{"formula": "ferrous chloride", "sg": "R3̄m, rhombohedral", "experiment": "saturation moment per atom 1.467 μB (single crystal, in a saturating field, 4.2 K, saturation magnetisation above the metamagnetic transition)", "xc": "rev-vdW-DF2", "total magnetic moment per atom [Bohr magnetons per atom]": 1.3}
{"formula": "β-H₂NiO₂", "xc": "LDA+U", "total magnetic moment per atom [Bohr magnetons per atom]": 0.4}
{"formula": "CoCu₅", "sg": "P2/m, monoclinic", "xc": "r²SCAN", "total magnetic moment per atom [Bohr magnetons per atom]": 0.3}
{"formula": "manganese phosphide", "case": "slab model of the (001) surface, with a thickness of about 9 Å", "xc": "PW91", "total magnetic moment per atom [Bohr magnetons per atom]": 0.9}
{"formula": "CoAg", "sg": "P4/mmm, tetragonal", "xc": "r²SCAN", "total magnetic moment per atom [Bohr magnetons per atom]": 1.0}
{"formula": "TiNiAl₂(1 0 0) slab", "sg": "I4/mmm, tetragonal", "case": "film 6.5 angstroms in thickness", "xc": "r²SCAN", "remark": "doubtful", "total magnetic moment per atom [Bohr magnetons per atom]": 0.3}
{"formula": "TiVO4", "sg": "Pmn21", "xc": "HSE", "total magnetic moment per atom [Bohr magnetons per atom]": 0.2}
{"formula": "SrCaRu₂O₆", "sg": "I4̄2m, tetragonal", "xc": "LDA", "total magnetic moment per atom [Bohr magnetons per atom]": 0.2}
{"formula": "MnFeNi₂(1 0 0) slab", "sg": "I4̄m2, tetragonal", "case": "film 5.3 angstroms in thickness", "xc": "GGA-PBE", "total magnetic moment per atom [Bohr magnetons per atom]": 2.0}
{"formula": "gadolinium monosulfide(1 1 0) slab", "sg": "Fm3̄m, cubic", "case": "film 7.8 angstroms in thickness", "xc": "GGA-PBEsol", "remark": "not the ground state", "total magnetic moment per atom [Bohr magnetons per atom]": 3.5}
{"formula": "nickel", "case": "slab model of the (101̄0) surface, ~9 Å thick, outermost Ni replaced by Cu", "xc": "GGA-PBE", "total magnetic moment per atom [Bohr magnetons per atom]": 0.4}
{"formula": "VSnS₄", "sg": "P2/m, monoclinic", "case": "two-dimensional crystal, thickness of 2 layers", "xc": "LDA", "total magnetic moment per atom [Bohr magnetons per atom]": 0.1}